Calculated properties

Q: What does LAK give for Ga3AlO6 (R-3, no. 148)?
A: The electron effective mass is 0.30 m_e.

Task: estimate the MACE-MPA-0 (machine-learned potential) result for TaSi (Cmmm, no. 65) (remark: without LO-TO splitting).
Answer: highest zone-center phonon 320 cm-1

Task: estimate the vdW-DF-cx result for WHfO5 (I4mm, no. 107).
Answer: volume 19 Å³/atom

Q: What does DFT (PBEsol) give for Ti2Zr3HfN6 (Amm2, no. 38) (+3% isotropic strain within the (001) plane)?
A: The volume is 12 Å³/atom.

Task: estimate the PET-OMat-S (machine-learned potential) result for Ni3Zn3Ge2 (Pm).
Answer: formation energy -0.1 eV/atom

Task: estimate the DFT (PBE) result for t-zirconium oxide.
Answer: volume 11 Å³/atom
Measurements on it find a volume of 11.13 Å³/atom (diffraction).

Task: estimate the DFT (PBEsol) result for In2MnFeO6 (P-6m2) (+3% biaxial strain in the (0001) plane, other dimensions held).
Answer: magnetic moment 0.9 μB/atom

Q: What does DFT (PBEsol) give for ilmenite zinc tin trioxide (-0.5% isotropic strain within the (10-10) plane)?
A: The calculated band gap is 1.4 eV.
As measured, unstrained ZnSnO3 (R-3) has an optical gap of 3.7 eV (at an unstated temperature, by optical absorption).

Q: What does DFT-LDA give for Ga3Ti (Pm-3m, no. 221) (lattice fixed to that of ScGa3)?
A: The calculated band gap is 0.0 eV.
When unstrained Ga3Ti (tetragonal, I4/mmm) is measured, the band gap is 0 eV (a metal, no gap).

Task: estimate the PBE+D3(BJ) result for Bi2SbTe3 (P3m1, no. 156) (ε_biax = +2% in the (0001) plane, all other strains zero).
Answer: mean distance to the nearest neighbour 3.101 Å, shortest distance from Bi to its first shell of neighbours 3.079 Å and longest distance from Bi to its first shell of neighbours 3.542 Å

Task: estimate the DFT (PBE) result for TiBaO2S (Pmm2, no. 25) (-2.4% isotropic strain within the (010) plane).
Answer: energy relative to the unstrained cell 12.01 meV/atom and mean in-plane stress, positive in tension -4.579 GPa

Task: estimate the PBE0 result for Ge3Si3N8 (Pm, no. 6) (under 2 GPa).
Answer: calculated smallest direct gap 5.745 eV

Task: estimate the PET-OMAD-S (machine-learned potential) result for SrHfSb2Te2 (P4mm).
Answer: formation energy -0.8 eV/atom

Task: estimate the RPBE result for CoMnHf2 (I4mm, no. 107) (remark: doubtful: the average over energy may be far from the value at the Fermi level itself, and can even change the other way).
Answer: density of states within about 0.4 eV of the Fermi level 0.707 states/eV per atom

Task: estimate the DFT-LDA result for MoSnSe4 (P-6m2, no. 187) (+1.5% isotropic strain within the (0001) plane).
Answer: density of states within about 0.2 eV of the Fermi level 0.309 states/eV per atom

Task: estimate the MACE-MPA-0 (machine-learned potential) result for Al8Co2CdCa (Cmmm, no. 65).
Answer: lowest optical phonon at the zone centre (negative if imaginary) 41.04 cm⁻¹

Q: What does DFT (PBE) give for a freestanding sheet of Ga2SSeTe (remark: doubtful)?
A: The work function is 5.4 eV.

Task: estimate the DFT (PBEsol) result for CdMnS2 (Cm).
Answer: formation energy -0.5 eV/atom

Q: What does revPBE give for a freestanding sheet of tin(II) selenide (SnSe) (-2% in-plane biaxial strain) (remark: doubtful: the cell's symmetry or starting geometry may have kept it from a lower structure)?
A: The ionization potential is 4.1 eV.

Task: estimate the r2SCAN meta-GGA result for NiPtIr2Si4 (Pm, no. 6) (ε_biax = -3% in the (100) plane, all other strains zero).
Answer: density of states within about 0.2 eV of the Fermi level 0.228 states/eV per atom, energy relative to the unstrained cell 40.91 meV/atom and mean in-plane stress, positive in tension -16.73 GPa

Task: estimate the HSE03 result for Sn2Si3GeN8 (Pm, no. 6).
Answer: calculated band gap 3.2 eV

Q: What does MS2 give for zincblende hafnium monocarbide (F-43m, no. 216) (under 8 GPa)?
A: The volume is 15 Å³/atom.

Q: What does r2SCAN meta-GGA give for Ni2CoPtSi4 (Pm, no. 6) (remark: doubtful: it includes the strain energy of another functional's geometry)?
A: The formation energy is -0.5 eV/atom.

Q: What does DFT (PBE) give for a freestanding sheet of GaIn3Te4?
A: The electron affinity is 4.1 eV.